Calculated properties

Q: What does r2SCAN meta-GGA give for a neutral aluminum-on-iridium antisite in Al8Ir2Mo in Immm, #71 (44-site supercell)?
A: The density of states within about 0.4 eV of the Fermi level is 0.302 states/eV per atom.

Q: What does r2SCAN meta-GGA give for a zinc-on-platinum substitution (site 5 of 7) in Ag5Pt7 in Cm, #8 (sublattice concentration 1/21)?
A: The substitution energy is -0.97 eV.

Task: estimate the r2SCAN meta-GGA result for the MoTaSi (10-10) surface in P-62m, #189 (t_film = 17.9 Å).
Answer: mean distance to the nearest neighbour 2.549 Å, distance between the film's outermost nuclei 16.29 Å and shortest distance between two atoms 2.423 Å

Task: estimate the r2SCAN meta-GGA result for a neutral Pt vacancy in Ca2PtPd3Al4 in P-4m2 (40-atom cell).
Answer: density of states within about 0.4 eV of the Fermi level 0.425 states/eV per atom

Q: What does r2SCAN meta-GGA give for the BiInAg (110) surface in F-43m, #216 (t_film = 4.8 Å)?
A: The surface energy is 0.43 J/m2.

Q: What does GGA-PBEsol give for a silicon-on-gallium substitution in Ga3Sc10As3 in P-62m, #189 (sublattice concentration 1/6)?
A: The substitution energy is -0.67 eV.

Q: What does HSE06 hybrid DFT give for an iodine-on-sulfur substitution (next to 2 Cu and 2 Pt) in CuPt2S4 in P-1, #2 (sublattice concentration 1/24)?
A: The calculated widest gap near the Fermi level is 0.875 eV and the calculated gap between filled and empty levels is 0.000 eV.

Task: estimate the rVV10 result for a lutetium-on-hafnium substitution (next to 4 S, 1 Se and 1 Te) in Hf5S6Se2Te2 in Cm, #8 (sublattice concentration 1/10) (remark: doubtful: it relaxed to a cell whose proportions differ from the given one's by over 8%).
Answer: substitution energy -0.62 eV

Task: estimate the GGA-PBEsol result for a neutral arsenic-on-nitrogen antisite in La4Ca2As3N2 in I4/mmm, #139 (33-site supercell).
Answer: density of states within about 0.4 eV of the Fermi level 0.238 states/eV per atom

Q: What does SevenNet-l3i5 (machine-learned potential) give for Sn2SrBa3O8 in Cm, #8?
A: The volume is 16.7 Å³/atom.

Task: estimate the TASK result for TiHfFeLiO6 in R3, #146.
Answer: magnetic moment 0.50 μB/atom

Task: estimate the HSE06 hybrid DFT result for a neutral Li vacancy in Cs2LiBi in Cmcm (32-atom cell).
Answer: calculated widest gap near the Fermi level 0.556 eV and calculated gap between filled and empty levels 0.000 eV

Task: estimate the GGA-PBEsol result for the (110) surface of W3Cr in Fm-3m (8.7 Å film).
Answer: surface energy 3.52 J/m2

Q: What does r2SCAN+SOC give for a neutral nitrogen-on-arsenic antisite in Ti3CAsN in P-3m1, #164 (vs. pure elements, 48 atoms/cell) (remark: doubtful: it includes the strain energy of another functional's geometry)?
A: The formation energy is 0.32 eV.

Task: estimate the GGA-PBEsol result for the ZnCo3 (11-20) surface in P-6m2, #187 (t_film = 3.8 Å).
Answer: work function 4.28 eV

Task: estimate the r2SCAN meta-GGA result for a phosphorus-on-oxygen substitution (site 4 of 5) in W2LaRbO8 in C2/m, #12 (sublattice concentration 1/16) (remark: doubtful: differences from other cells or methods may come from unequal k-meshes, smearings or other settings).
Answer: largest spin moment on one atom 0.382 μB

Task: estimate the r2SCAN meta-GGA result for the CoW (10-10) surface in R-3m, #166 (t_film = 5.4 Å).
Answer: density of states within about 0.2 eV of the Fermi level 0.905 states/eV per atom, spin polarisation near the Fermi level -14.60 % and largest spin moment on one atom 1.684 μB

Q: What does WC give for the (010) surface of Au3In5Sb in Imm2 (13.9 Å film)?
A: The calculated band gap is 0.00 eV.

Q: What does HSE06 hybrid DFT give for a neutral bismuth-on-molybdenum antisite in BiMoF6 in R-3, #148 (vs. pure elements, 32 atoms/cell) (remark: doubtful: it includes the strain energy of another functional's geometry)?
A: The formation energy is 0.80 eV.

Q: What does vdW-DF3-opt1 give for a neutral Rh vacancy in CaRhCu4 in F-43m (24-atom cell)?
A: The density of states within about 0.4 eV of the Fermi level is 0.414 states/eV per atom.

Task: estimate the GGA-PBEsol result for a neutral tantalum monovacancy in SnNbTa in I4mm, #107 (vs. pure elements, 27 atoms/cell).
Answer: formation energy 1.96 eV

Task: estimate the GGA-PBEsol result for ordered LaP0.8As0.2 in Immm, #71.
Answer: elastic Debye temperature 316.2 K

Task: estimate the r2SCAN meta-GGA result for the neutral nickel self-interstitial in Al5NiPt3 in P3m1, #156 (36-site supercell).
Answer: density of states within about 0.4 eV of the Fermi level 0.512 states/eV per atom

Q: What does GGA-PBEsol give for the PbSe2 (110) surface in Pa-3, #205 (t_film = 5.1 Å)?
A: The electron affinity is 3.64 eV.

Q: What does GGA-PBEsol give for Cd substituting for Pd (15-fold site) in CaPd12 in P6/mmm (8.33% Cd) (remark: doubtful)?
A: The density of states within about 0.4 eV of the Fermi level is 1.276 states/eV per atom.

Task: estimate the EV93 result for PbCdCs2 in Cmcm, #63.
Answer: calculated band gap 0.46 eV

Q: What does PET-OMAD-S (machine-learned potential) give for the Al2Ca3Ge4 (110) surface in C2/m, #12 (t_film = 11.5 Å)?
A: The surface energy is 0.82 J/m2.

Q: What does MACE-MPA-0 (machine-learned potential) give for Co4Ir3 in P-1, #2?
A: The volume is 12.6 Å³/atom.

Task: estimate the GGA-PBEsol result for the GdS2 (001) surface in P21/c, #14 (t_film = 3.9 Å).
Answer: mean distance to the nearest neighbour 2.459 Å, distance between the film's outermost nuclei 2.996 Å and shortest distance between two atoms 2.129 Å

Q: What does HSE06 hybrid DFT give for a neutral sulfur monovacancy (site 1 of 2) in Y8Ge3PS4 in R-3m, #166 (32-site supercell)?
A: The density of states within about 0.4 eV of the Fermi level is 0.194 states/eV per atom.

Q: What does r2SCAN+D3(BJ) give for tellurobismuthite (Bi2Te3) (remark: doubtful: the k-mesh, or the interpolation on it, may be too coarse)?
A: The lattice constant c is 31.63 Å.
In the lab, it shows a = 4.386, c = 30.495 Å (rhombohedral tetradymite, hexagonal setting, diffraction).

Task: estimate the WC result for the GaCuSr2 (11-20) surface in R3m, #160 (t_film = 6.5 Å).
Answer: density of states within about 0.2 eV of the Fermi level 0.769 states/eV per atom